According to PET-OMAD-S (machine-learned potential), MgZn2SSe2 (I-4m2) has a volume of 22.4 Å³/atom. According to AM05, BaBiAsO6 (P312) has a calculated smallest direct gap of 1.897 eV. At the r²SCAN level, Fe2InGe (Fm-3m) (remark: not the ground state) shows a magnetic moment of 1.11 μB/atom. According to TM, CaMo2O5 (P2_1/m) has a density of states within about 0.4 eV of the Fermi level of 0.422 states/eV per atom. At the MACE-MPA-0 (machine-learned potential) level, germanium disulfide (GeS2) (I-42d) shows a lowest optical phonon at the zone centre (negative if imaginary) of 84.71 cm⁻¹. At the r2SCAN+rVV10 level, Cs2SrCaBr6 (Fm-3m) shows a formation energy of -2.45 eV/atom. At the r²SCAN level, calcium peroxide (CaO2) (Cmcm) shows a volume of 14.0 Å³/atom. At the LDA (VWN) level, VMoSi (Ima2) shows a calculated band gap of 0.00 eV. At the HSE06+D3(BJ) level, Y4O4I3Br (Cm) shows an electron effective mass of 1.16 m_e. At the r2SCAN+D3(BJ) level, GeSSe (P3m1) shows a formation energy of -0.25 eV/atom. According to PET-MAD-S 1.6 (machine-learned potential), MgRh2ZnGa2 (P-3m1) has a formation energy of -0.55 eV/atom. At the SCAN+rVV10 level, SrZrO3 (C2/m) shows a calculated band gap of 4.19 eV. Experiment gives unstrained GaP (F-43m) a volume of 20.24 Å³/atom (diffraction). At the GFN1-xTB (tight binding) level, wurtzite GaP (P63mc) (+1.5% biaxial strain in the (10-10) plane) shows a volume of 23.0 Å³/atom. At the PET-MAD-S 1.6 (machine-learned potential) level, AlB2P3 (P3m1) shows a lowest optical phonon at the zone centre (negative if imaginary) of 117.2 cm⁻¹. According to r²SCAN, NaRb2TlF6 (R-3) has an electron effective mass of 0.75 m_e. According to AM05, TiNbAl2 (Pmn2_1) (remark: doubtful: it includes the strain energy of another functional's geometry) has an energy of mixing from TiAl and NbAl in the Pnma structure of -5.083 meV/atom.